Ag2SO4 (Fddd): theory against experiment

Band gap
- calculated, LDA: 1.05 eV
- calculated, HSE: 3.12 eV
- calculated, r2SCAN+rVV10: 1.73 eV
- experiment: 3.86 eV (optical gap, at room temperature, by diffuse reflectance, on a polycrystalline sample)

Volume
- calculated, LDA: 12.8 Å³/atom
- calculated, r2SCAN+rVV10: 12.96 Å³/atom
- experiment: 13.40 Å³/atom (diffraction)

Formation energy
- calculated, r2SCAN+rVV10: -1.013 eV/atom
- calculated, LDA: -1.057 eV/atom
- experiment: -716 kJ/mol, or -1.06 eV/atom (formation enthalpy, 298.15 K, evaluated thermochemical table)
- experiment: -717.1 kJ/mol, or -1.062 eV/atom (formation enthalpy, orthorhombic, 298 K)
- experiment: -170.5 kcal/mol, or -1.0562 eV/atom (formation enthalpy, II, 298 K)

Density
- calculated, r2SCAN+rVV10: 5.71 g/cm³
- calculated, LDA: 5.78 g/cm³
- experiment: 5.45 g/cm³ (orthorhombic)
- experiment: 5.4 g/cm³
- experiment: 5.5 g/cm³
- experiment: 5.46 g/cm³ (298 K)